First-principles data

Compound, Symmetry, System, measured, Method, Result
AlB2-type yttrium diboride, -, -, resistivity = 39 μΩ cm (298 K), GGA-PBEsol, phonon-limited resistivity at 300 K 13 μΩ cm
zinc-blende ZnSe, -, "(001) biaxial strain, ε = -2.4%", unstrained ZnSe (F-43m): volume = 22.76 Å³/atom (diffraction), GGA-PBEsol, volume 22 Å³ per atom
AgNi₂Sn, Fm3̄m, -, -, GGA-PBEsol, formation energy -0.1 eV per atom
GaHPbSn, P3m1, -, -, r²SCAN, lowest optical phonon at the zone centre (negative if imaginary) -74.46 cm⁻¹